DFT results

Calculations on CaCsCO3F [P-6m2] with DFT (PBEsol) yield an enthalpy of formation of -2.45 eV per atom.

Calculations on HgCd2S2Te [Imm2] (+1.5% biaxial strain in the (010) plane) with DFT (r2SCAN) yield a volume per atom of 28.9 Å³ per atom.

Calculations on Zn3HgMg2S6 [P3m1] with DFT (PBEsol) yield an electron band mass of 0.18 m_0.

Calculations on Sr2AlNbO6 [Fm-3m] with hybrid DFT (HSE06) yield a calculated bandgap of 4.61 eV.

Calculations on Cu2SiS3 [Cmc21] (+2% uniaxial strain along [100]) with hybrid DFT (HSE06) yield a calculated Eg^dir of 2.789 eV, a strain energy Es of 2.111 meV/atom and a uniaxial stress (tension positive) of 1.885 GPa. As measured, unstrained Cu2SiS3 (Cc) has a band gap of 2.56 eV (powder).

Calculations on Y2O2ClI [P4mm] with mBEEF yield an enthalpy of formation of -3.23 eV per atom.

With HISS+SOC, we obtain for LaAgGa2Al [Imm2] an average DOS within approximately ±0.2 eV of the Fermi level of 0.213 states/eV per atom.

Calculations on LiIr2 [Fd-3m] with MACE-MPA-0 (machine-learned potential) yield an enthalpy of formation of 0.11 eV per atom.

Calculations on CuPt2Ta [I4/mmm] with hybrid DFT (HSE06) yield an enthalpy of formation of -0.71 eV per atom.

Calculations on CrSc2N3 [I4/mmm] with vdW-DF-C09 (remark: not the ground state) yield an average DOS within approximately ±0.2 eV of the Fermi level of 0.287 states/eV per atom, a spin polarization ratio near the Fermi energy of 67.44 % and a largest local spin magnetic moment μ_spin of 2.592 Bohr magnetons.

With HSEsol, we obtain for In2Zr3Lu [P-3m1] a volume per atom of 22.6 Å³ per atom.

Calculations on rubidium tetrabromozincate [I4/mmm] with DFT (LDA) yield a calculated bandgap of 2.27 eV.

With DFT (PBEsol), we obtain for InScN2 [Pmmn] (-2% uniaxial strain along [001]) a volume per atom of 11.8 Å³ per atom.

With vdW-DF, we obtain for AlTa [P-6m2] an enthalpy of formation of -0.19 eV per atom. As measured, AlTa (phase not stated) has a formation enthalpy of -19.2 kcal/mol (298 K).

Calculations on Ru2Ga3 [I4/mmm] with hybrid DFT (HSE06) (remark: without LO-TO splitting) yield a highest Γ-point phonon frequency of 252 cm-1.

Calculations on SnPtLa [P-6m2] (-3.6% biaxial strain in the (11-20) plane, other dimensions held) with DFT (r2SCAN) yield an average DOS within approximately ±0.2 eV of the Fermi level of 0.416 states/eV per atom, an average electron speed at the Fermi level of 4.888 10⁵ m/s, a strain energy Es of 41.23 meV/atom and a direction-averaged in-plane stress σip (positive for tension) of -8.080 GPa.

Calculations on AuLa2LiO2Te2 [P-4m2] with hybrid DFT (HSE06) yield an enthalpy of formation of -2.25 eV per atom.

With DFT (r2SCAN), we obtain for YPtSb [F-43m] an enthalpy of formation of -1.38 eV per atom.

Calculations on C2HgN2S2 [C2/m] (at 2 GPa) with PET-OMAD-S+D3(BJ) (machine-learned potential) yield a volume per atom of 16.4 Å³ per atom. When C2HgN2S2 (C2/m) at ambient pressure is measured, the volume is 20.12 Å³/atom (diffraction).

Calculations on BaSiTe3 [P-1] with MACE-MPA-0 (machine-learned potential) (remark: without LO-TO splitting) yield a highest Γ-point phonon frequency of 353 cm-1.

Calculations on Pb4S2SeTe [P4mm] with HISS+SOC (remark: doubtful: the k-points may have missed a band edge, or a crossing of bands) yield a calculated Eg^dir of 0.476 eV.

Calculations on InScY2N4 [P4/mmm] (+3% biaxial strain in the (001) plane, other dimensions held) with DFT (r2SCAN) (remark: without LO-TO splitting) yield a highest Γ-point phonon frequency of 491 cm-1.

Calculations on GaIn4As3P2 [R3m] (at 2 GPa) with PBE0 yield a volume per atom of 25.4 Å³ per atom.

Calculations on Ti4IrZn3 [P4/mmm] with PET-OMat-S (machine-learned potential) yield a G_Hill of 43.14 GPa, a VRH Young's modulus of 116.8 GPa, an elastic tensor component C11 of 216.8 GPa, an elastic tensor component C12 of 65.16 GPa, an elastic tensor component C13 of 117.1 GPa and an elastic tensor component C33 of 159.9 GPa.

Calculations on Ti3ScN4 [Cmmm] with DFT (PBEsol) yield an enthalpy of formation of -1.96 eV per atom.

Calculations on Mg2SeTe [R-3m] (-0.8% biaxial strain in the (0001) plane) with TASK yield a calculated Eg^dir of 3.380 eV.

Calculations on Sn2IrCo3Sc6 [I4mm] with DFT (PBEsol) yield an enthalpy of formation of -0.56 eV per atom.

With DFT (PBEsol), we obtain for YBO3 [Pnma] (remark: doubtful: it relaxed to a cell whose proportions differ from the given one's by over 8%; without LO-TO splitting) a highest Γ-point phonon frequency of 1562 cm-1.

Calculations on Pb4SSe2Te [P4/mmm] (-0.5% biaxial strain in the (001) plane) with DFT (PBEsol) yield a volume per atom of 28.8 Å³ per atom.

With hybrid DFT (HSE06), we obtain for alpha-cristobalite SiO2 [P41212] (+2% biaxial strain in the (110) plane) a calculated Eg^dir of 7.308 eV, a strain energy Es of 1.736 meV/atom and a direction-averaged in-plane stress σip (positive for tension) of 0.902 GPa. Measurements on unstrained SiO2 (P42/mnm) find an optical gap of 8.75 eV (single crystal, 290 K, optical absorption threshold).

With DFT (LDA), we obtain for AgRuNb2 [P4/mmm] a lowest ω_opt(Γ) (< 0 if imaginary) of 126.2 cm-1.

With DFT (PBEsol), we obtain for Au3RhTa4 [I4/mmm] a volume per atom of 16.4 Å³ per atom.